First-principles data

1. trigonal InAl2N3 [#156], biaxially strained by +3% in the (0001) plane, cell otherwise fixed: PET-MAD-S 1.6 (machine-learned potential) strain energy E_s 27.80 meV/atom, mean in-plane stress σ_∥ (positive = tensile) 11.57 GPa
2. cubic LiZnN [#216]: HSE03 calculated E_g^dir 1.764 eV; vs experimental value: band gap = 1.91 eV (at an unstated temperature)
3. trigonal ScInN2 [#156]: PBEsol directionally averaged hole effective mass (harmonic mean) 0.529 m_0, G_H 41.36 GPa, Hill-averaged Young's modulus 111.9 GPa, c11 224.5 GPa, c12 129.5 GPa
4. tetragonal Li2CN2 [#139], +1.5% (001) biaxial strain: HSE06 calculated energy band gap 4.88 eV
5. rhombohedral HfTiGe [#160]: PET-OMat-S (machine-learned potential) lowest zone-center optical phonon frequency (negative if imaginary) 153.5 1/cm
6. 3C-SiC [#216], uniaxially strained by +1% along [110]: PBE+D3 (remark: doubtful) V/N 10.4 Å³/atom; vs experimental value: unstrained SiC (F-43m): volume = 10.35 Å³/atom (diffraction)
7. tetragonal CdSnSe2 [#115]: r2SCAN ΔH_f -0.39 eV atom⁻¹
8. trigonal AuCu2In [#164]: PBEsol V/N 15.8 Å³/atom
9. tetragonal HfSnTe4 [#82]: PBEsol (remark: without LO-TO splitting) maximum zone-center phonon frequency (no LO-TO splitting) 191 1/cm
10. orthorhombic CaGe [#63]: PBE (remark: doubtful) avg. Fermi velocity v_F 4.050 10⁵ m/s
11. trigonal ScYGaN3 [#156]: r2SCAN V/N 11.8 Å³/atom
12. cubic Hf3TiN4 [#221]: PBEsol ρ(300 K) 16.7 micro-ohm cm
13. cubic BaCl2: HSE06@PBE calculated E_g^dir 6.958 eV
14. trigonal In2AlP2As [#156]: PBEsol bulk modulus K 69 GPa
15. Al, at a pressure of 15 GPa: PBE+D4 density of states within about 0.2 eV of the Fermi energy 0.337 states/eV per atom, avg. Fermi velocity v_F 14.79 10⁵ m/s, orientationally averaged unscreened plasma frequency 12.40 eV, direction-averaged ρλ 5.194 10⁻¹⁶ Ω m²; vs experimental value: Al (Fm-3m) at ambient pressure: plasma energy = 15.3 eV (Drude fit to optical data), product of resistivity and mean free path = 7.6 10⁻¹⁶ Ω m² (single crystal, by Fuchs' model, residual resistivity against thickness)
16. rhombohedral AgInSn [#160]: PBE V/N 24.2 Å³/atom